trigonal InGa2P3 in No. 156, (0001) in-plane biaxial strain of +1.5% by DFT (PBEsol) => electron effective mass 0.08 m_e
SnSb2S2Te2, sheet, +1% in-plane biaxial strain by PET-OMAD-S (machine-learned potential) => frequency of the lowest Γ-point optical mode (negative values denote imaginary frequencies) 26.37 cm-1
orthorhombic Co2SiGe in No. 26 by DFT (PBE) => ΔEf -0.34 eV/atom
LaScMn2O6 in P-3m1 by MACE-MPA-0 (machine-learned potential) => bulk modulus 146 GPa
tetragonal SrCaTi2O6 in No. 121, (001) in-plane biaxial strain of -1.2% by DFT (PBEsol) (remark: doubtful) => electron effective mass 0.85 m_e
Sr2BN2I in R-3m by DFT (PBEsol) => bulk modulus 46 GPa
monoclinic InAl7P5As3 in No. 8 by DFT (PBE) => ΔEf -0.52 eV/atom
orthorhombic AuCu3O8 in No. 38, under 2 GPa pressure by DFT (LDA) (remark: doubtful: it relaxed to a cell whose proportions differ from the given one's by over 8%) => V/N 9.4 Å³/atom
cubic perovskite SrNbO3 in Pm-3m, -2.25% biaxial strain in the (110) plane by DFT (PBEsol) => V/N 12.7 Å³/atom; vs experimental value: unstrained SrNbO3 (Pnma): volume = 13.07 Å³/atom (diffraction)
KBr in Pm-3m, on the lattice of TlBr by hybrid DFT (HSE06) => calculated smallest direct gap 5.321 eV; vs experimental value: unstrained KBr (Fm-3m): band gap = 7.6 eV
delta-YH2 in No. 225 by AM05 => average DOS within approximately ±0.2 eV of the Fermi level 0.226 states/eV per atom, mean carrier speed at the Fermi energy 6.375 10⁵ m/s
FeMo2 in P-3m1, P-3m1 order with 42% unlike pairs by DFT (PBEsol) => ΔEf 0.13 eV/atom
monoclinic SnCdGe2N4 in No. 8 by PET-MAD-S 1.6 (machine-learned potential) => V/N 13.6 Å³/atom
tetragonal In2PSb in No. 115 by vdW-DF-cx => frequency of the lowest Γ-point optical mode (negative values denote imaginary frequencies) 43.45 cm-1
rhombohedral PbSiAs2 in No. 160 by PBE+D3(BJ) => calculated density 5.641 g/cm3, mean nearest-neighbour (NN) spacing 2.458 angstrom, length of lattice vector a 3.882 angstrom, unit cell dimension c 26.05 angstrom, average distance from the Si site to its 4 nearest neighbors 2.429 angstrom
tetragonal Sr3Ti2SnO9 in No. 123 by MACE-MPA-0 (machine-learned potential) => V/N 12.8 Å³/atom
orthorhombic AgCuO4 in No. 74 by DFT (PBE) => length of lattice vector a 5.564 angstrom, b lattice parameter 6.165 angstrom, unit cell dimension c 9.407 angstrom, calculated density 4.845 g/cm3, mean nearest-neighbour (NN) spacing 1.954 angstrom, shortest O–neighbor distance in the first coordination shell 1.885 angstrom
monoclinic Ga2AlN3 in No. 8, (100) in-plane biaxial strain of +3% by DFT (PBEsol) => length of lattice vector a 11.43 angstrom, b lattice parameter 3.253 angstrom, unit cell dimension c 7.718 angstrom, calculated density 5.025 g/cm3, mean nearest-neighbour (NN) spacing 1.935 angstrom, shortest Ga–neighbor distance in the first coordination shell 1.955 angstrom
trigonal B2AsSb in No. 156 by PW91 => V/N 16.5 Å³/atom
PbSnHfTiO6 in F-43m by DFT (PBEsol) => V/N 12.9 Å³/atom
orthorhombic IrCo5 in No. 38 by r2SCAN+rVV10 => average DOS within approximately ±0.2 eV of the Fermi level 0.842 states/eV per atom, spin polarisation near the Fermi level -49.71 %, maximum local spin moment 1.940 μ_B
monoclinic Ta2VMn in No. 10, (001) in-plane biaxial strain of -1% by vdW-DF-cx => V/N 14.8 Å³/atom
WMoSe3Te, sheet, +0.75% uniaxial strain in its plane, at right angles to a shortest lattice vector by DFT (PBE) => length of lattice vector a 3.368 angstrom, b lattice parameter 5.882 angstrom, mean nearest-neighbour (NN) spacing 2.577 angstrom, thickness between the outermost atoms 3.549 angstrom, shortest Te–neighbor distance in the first coordination shell 2.716 angstrom, longest Te–X distance (X = first-shell neighbor) 2.732 angstrom
rhombohedral InAlNSb in No. 160 by PET-OMat-S (machine-learned potential) => bulk modulus 62 GPa